LiBa2GaS4 (P2_1/m), As substituting for S (site 1 of 3), 1 out of 16 by hybrid DFT (HSE06) → calculated widest gap in the density of states around EF 1.351 eV, calculated energy separation between the highest filled and lowest empty states 1.351 eV, total spin moment ms of the cell 1 Bohr magnetons, largest atomic spin magnetic moment 0.405 Bohr magnetons [experiment: undoped LiBa2GaS4 (P21/m): band gap = 3.54 eV (diffuse reflectance)]